DFT results

Crystal  Space group  System  Method  Remark  Calculated bandgap energy [eV]  measured
B$_{2}$GaP$_{3}$  Imm2  -  HSE06  -  1.16  -
Mg3Y3RhSi2  P-62m  -  HSE06  -  0.00  -
Cl$_{6}$Rb$_{2}$S  Fm-3m  uniaxial strain ε = +1% along [111]  B1WC  -  3.05  -
K$_{2}$O$_{5}$S$_{2}$  P2$_{1}$/m  under biaxial strain of -2.25% in the (001) plane, other dimensions fixed  rSCAN  -  3.94  -
BaO$_{8}$P$_{2}$Ti  P-3m1  -  LDA+U  -  2.84  BaO8P2Ti (phase not stated): band gap 3.8 eV (298 K)
ordered Hg$_{0.5}$Zn$_{0.5}$S  Pna2$_{1}$  (001)-plane biaxial strain: +1%  r2SCAN  -  1.08  -
AuBCa$_{2}$  R3m  lattice fixed to that of Ca$_{2}$IrB  PBEsol  -  0.00  -
CaH$_{6}$Mg$_{2}$  P4/mmm  -  HSE06  -  3.46  -
ordered PbGe$_{0.5}$Si$_{4.5}$  P3m1  -  rev-vdW-DF2  -  0.00  -
Cu2CdGeSe3Te  Cm  -  r2SCAN  doubtful: the gap is so narrow that the bands may be crossed or inverted  0.12  -
Mn2AlB2 MAB phase  Cmmm  +1% uniaxial strain along [100]  HSE06  -  0.00  unstrained Mn2AlB2 (Cmmm): band gap 0 eV (metallic, no gap)
Ca$_{4}$FeN$_{2}$NiPt$_{2}$  I4/mmm  (001)-plane biaxial strain: -1.6%  r2SCAN  -  0.00  -